Computed values

rigid-ion Morse (force field) predicts that MgTiO<sub>3</sub> (space group R3m) has a volume of 11 Å³/atom. When MgTiO3 (R-3) is measured, the volume is 10.26 Å³/atom (diffraction).